Pb2ZnNiO6 (R3)
functional: r2SCAN+U
maximum on-site magnetic moment: 1.70 μ_B
Js: 0.00 T
magnetic energy difference ΔE = E_other − EFM (lowest-energy other order): -2 meV per magnetic atom

Zr4Co2N (Fd-3m)
functional: r2SCAN
maximum on-site magnetic moment: 1.32 μ_B
Js: 0.00 T
absolute spin polarisation at the Fermi level: 0.00 %
magnetic energy difference ΔE = E_other − EFM (lowest-energy other order): -48 meV per magnetic atom

Co3OsIr2 (Amm2)
functional: r2SCAN
maximum on-site magnetic moment: 1.81 μ_B
Js: 0.82 T
absolute spin polarisation at the Fermi level: 5 %
magnetic energy difference ΔE = E_other − EFM (lowest-energy other order): 17 meV per magnetic atom

iron monoboride (R-3m)
functional: r2SCAN
maximum on-site magnetic moment: 2.47 μ_B
Js: 0.00 T
absolute spin polarisation at the Fermi level: 0.00 %
magnetic energy difference ΔE = E_other − EFM (lowest-energy other order): -70 meV per magnetic atom
experiment: FeB (FeB type, Pnma): saturation moment per atom 0.56 μB (bulk magnetic measurements); FeB (Pnma): ordered moment 1.1 μB (for Fe, 4 K, magnetisation)

Ni15O16 (I4/mmm)
functional: r2SCAN+U
maximum on-site magnetic moment: 1.66 μ_B
Js: 0.00 T
magnetic energy difference ΔE = E_other − EFM (lowest-energy other order): -81 meV per magnetic atom

CuPt14TcO16 (P-1)
functional: r2SCAN
remark: the magnetic order is undecided
maximum on-site magnetic moment: 2.07 μ_B
Js: 0.11 T
magnetic energy difference ΔE = E_other − EFM (lowest-energy other order): -12 meV per magnetic atom

divanadium trioxide (Ia-3)
functional: r2SCAN
remark: the magnetic order is undecided
maximum on-site magnetic moment: 1.65 μ_B
Js: 0.91 T
absolute spin polarisation at the Fermi level: 100 %
magnetic energy difference ΔE = E_other − EFM (lowest-energy other order): 3 meV per magnetic atom
experiment: ordered moment 0.4 μB (cubic bixbyite, for V, 4 K, neutron powder diffraction)

Sc2NiSi2 (C2/m)
functional: r2SCAN
maximum on-site magnetic moment: 0.23 μ_B
Js: 0.09 T
absolute spin polarisation at the Fermi level: 28 %
magnetic energy difference ΔE = E_other − EFM (lowest-energy other order): 7 meV per magnetic atom